Simulation summary

Mn₂LaSi₂ [I4/mmm] by DFT-r2SCAN → volume 18.5 Å³ per atom [measured: volume = 18.03 Å³/atom (diffraction)]
Ga₂CoO₅ [C2/m] by r2SCAN+U → volume 10.0 Å³ per atom
Bi2SbSe5 [C2/m] by r2SCAN+rVV10 → volume 30.0 Å³ per atom
NiFeAl2S5 [Cm] by r2SCAN+rVV10 → volume 16.8 Å³ per atom
CuFeO2 [Pna21] by r2SCAN+U → volume 11.9 Å³ per atom [measured: CuFeO2 (R-3m): volume = 11.41 Å³/atom (diffraction)]
TiLaBaS₄ [P4/nmm] by DFT-HSE06 → volume 25.6 Å³ per atom
LiGeTe₂ [R3̄m] by r2SCAN+rVV10 → volume 24.5 Å³ per atom
NbBiSb₂Te₆ [P1̄] by r2SCAN+rVV10 → volume 32.0 Å³ per atom
In₃Ti₄B₂ [Pmmm] by DFT-r2SCAN → volume 15.8 Å³ per atom
TaTiN₃ [Ibca] by DFT-r2SCAN → volume 11.1 Å³ per atom
GaMoO2 [P21/m] by DFT-r2SCAN → volume 12.2 Å³ per atom
CsRb3MgCr3Cl12 [R-3] by r2SCAN+rVV10 → volume 24.7 Å³ per atom
C₃Sb₅As [P3̄] by r2SCAN+rVV10 → volume 22.6 Å³ per atom
dicobalt germanide [Fmmm] by DFT-r2SCAN → volume 12.2 Å³ per atom
Ni₄SrO₈ [R3̄m] by r2SCAN+U → volume 12.8 Å³ per atom
In₂CuAsS₂ [I4̄m2] by DFT-r2SCAN → volume 23.6 Å³ per atom